{"formula": "Pd₄NiAl₅ intermetallic", "sg": "P4/mmm", "case": "(110) surface, 8.5 Å thick film", "xc": "PBEsol", "average DOS within approximately ±0.2 eV of the Fermi level [states/eV per atom]": 0.427}
{"formula": "indium bismuth oxide (InBiO₄)", "sg": "Cmmm", "case": "point defect S_O (next to 2 Bi and 1 In), 1 of 16 replaced", "xc": "optB86b-vdW", "remark": "doubtful: it includes the strain energy of another functional's geometry", "ΔE_sub [eV]": 2.64}
{"formula": "corundum-type In₂O₃", "sg": "R3̄c", "case": "point defect Au_In, dopant: Au, 6.25%", "xc": "r²SCAN", "net spin magnetic moment per cell [μ_B]": 2, "maximum site-projected spin moment [μ_B]": 0.886}
{"formula": "Co₄P₄Te₃Se", "sg": "Pc", "xc": "r²SCAN", "harmonic mean of the directional hole effective masses [mₑ]": 0.512, "Voigt–Reuss–Hill shear modulus [GPa]": 99.43, "isotropic Young's modulus in the Voigt–Reuss–Hill (VRH) scheme [GPa]": 234.8, "CoPSe–CoPTe mixing energy (Pbca endmembers as reference) [meV/atom]": 17.93, "Poisson's ratio ν_H in the Hill approximation": 0.181, "polycrystalline longitudinal sound velocity [km s⁻¹]": 6.067}
{"formula": "SrNiGa3", "sg": "I4mm", "xc": "PET-OMat-S (machine-learned potential)", "c44 [GPa]": 30.90, "Poisson's ratio ν_H in the Hill approximation": 0.306}
{"formula": "zirconium copper silicide (ZrCuSi₂)", "sg": "P4/nmm", "case": "(100) surface, 3.7 Å thick film", "xc": "PET-OMAD-S (machine-learned potential)", "γ_surf [J/m²]": 1.87}
{"formula": "PbCdBr₂I₂", "sg": "C2/m", "case": "two-dimensional structure, 4-layer slab", "xc": "HSE06+D3(BJ)", "average electron effective mass [mₑ]": 0.35}
{"formula": "Ca2Ni2Ge", "sg": "C2/c", "xc": "PBEsol", "average DOS within approximately ±0.2 eV of the Fermi level [states/eV per atom]": 0.574, "Voigt–Reuss–Hill shear modulus [GPa]": 33.70, "isotropic Young's modulus in the Voigt–Reuss–Hill (VRH) scheme [GPa]": 86.86, "Poisson's ratio ν_H in the Hill approximation": 0.289, "polycrystalline longitudinal sound velocity [km s⁻¹]": 4.823, "v_t (polycrystal) [km s⁻¹]": 2.629}
{"formula": "(112̄0) Mg₄Ir₂GeSi surface", "sg": "P6̄m2", "case": "8.4 Å thick film", "xc": "PBEsol", "workfunction [eV]": 4.20}
{"formula": "PdAuCu₂Sn₂ intermetallic", "sg": "Imma", "xc": "OFR2", "remark": "doubtful: it includes the strain energy of another functional's geometry", "PdCuSn–AuCuSn mixing energy (P4/nmm endmembers as reference) [meV/atom]": 3.419}
{"formula": "InSnSb2", "sg": "R-3m", "case": "Ga substituting for In, 1 in 7", "xc": "WC", "average DOS within approximately ±0.4 eV of the Fermi level [states/eV per atom]": 0.516}
{"formula": "Ru₅Ni₃ intermetallic", "sg": "P3m1", "case": "point defect Cu_Ru (site 2 of 5), dopant: Cu, 5%", "xc": "r2SCAN-L", "spin polarisation in the vicinity of the Fermi level [%]": -10.79, "maximum site-projected spin moment [μ_B]": 0.348}
{"formula": "CdTe", "sg": "Pbca", "case": "(001) surface, 8.0 Å film", "xc": "HSE06", "VBM depth below vacuum [eV]": 5.94, "observed": "CdTe (phase not stated): ionisation energy = 5.78 eV (photothreshold)"}
{"formula": "T′-La2CuO4", "sg": "I4/mmm", "case": "Na substituting for La, 1 in 10", "xc": "r²SCAN", "ΔE_sub [eV]": 9.13}
{"formula": "(010) Pb₄SSe₃ surface", "sg": "C2/m", "case": "8.6 Å thick film", "xc": "HSE06", "γ_surf [J/m²]": 0.24}
{"formula": "CrHfCN", "sg": "P4/mmm", "xc": "HSE06", "average DOS within approximately ±0.4 eV of the Fermi level [states/eV per atom]": 0.041, "maximum site-projected spin moment [μ_B]": 2.621}
{"formula": "calcium platinum copper germanide (Ca₂Pt₄CuGe₃)", "sg": "P4̄m2", "case": "point defect V_Pt× (site 2 of 3), supercell of 30 atoms", "xc": "r²SCAN", "mean outward relaxation of the nearest neighbours around the defect [angstrom]": -0.186, "largest host-atom relaxation distance [angstrom]": 0.201}
{"formula": "M-YTaO₄", "case": "point defect Sn_Y, 1 of 4 replaced", "xc": "HSE06", "remark": "doubtful: a missing or small moment may come from starting with too little spin, or none", "calculated largest spacing between adjacent energy levels near the Fermi level [eV]": 2.982, "calculated energy gap between occupied and unoccupied states [eV]": 0.000, "net spin magnetic moment per cell [μ_B]": 0.000, "maximum site-projected spin moment [μ_B]": 0.000, "observed": "undoped YTaO4 (C2/c): optical gap = 5.0 eV (single crystal, absorption edge from Tauc plots of polarized transmittance)"}
{"formula": "IrSnS4", "sg": "P2/m", "case": "sheet, 1 layer", "xc": "r2SCAN+D3(BJ)", "workfunction [eV]": 6.51}
{"formula": "Hf₂NbAg intermetallic", "sg": "P4/mmm", "case": "point defect Hf_Nb×, supercell of 32 atoms", "xc": "PBEsol", "average DOS within approximately ±0.4 eV of the Fermi level [states/eV per atom]": 1.017}
{"formula": "ZrPd₁₄Au intermetallic", "sg": "P4/mmm", "case": "point defect Zr_Pd× (site 5 of 5), 32-atom host supercell, chemical potentials taken from the elemental phases", "xc": "r²SCAN", "E_form [eV]": -3.02}
{"formula": "iron germanide (Fe₁₁Ge₅)", "sg": "Pm3̄m", "case": "point defect V_Fe× (next to 8 Fe), 32-atom cell, Ge-rich growth conditions", "xc": "r2SCAN+rVV10", "remark": "doubtful: it includes the strain energy of another functional's geometry", "E_form [eV]": 0.60}
{"formula": "HfPtNi₄ intermetallic", "sg": "F4̄3m", "case": "point defect Cu_Pt, 1 of 4 replaced", "xc": "PBEsol", "average DOS within approximately ±0.4 eV of the Fermi level [states/eV per atom]": 1.068}
{"formula": "LaPd₄Ga intermetallic", "sg": "Cmmm", "xc": "HSEsol", "average DOS within approximately ±0.4 eV of the Fermi level [states/eV per atom]": 0.261}